Computed values

hybrid DFT (HSE06) run on cubic BaTiO3 finished: calculated band gap = 3.26 eV [experiment: band gap 3.41 eV (thermal gap from high-temperature equilibrium conductivity (above 600 C), conductivity minimum vs PO2)]
PBE0-1/3 run on kesterite Cu2ZnSnSe4 [I-4] finished: calculated band gap = 2.20 eV [experiment: band gap 1.0 eV]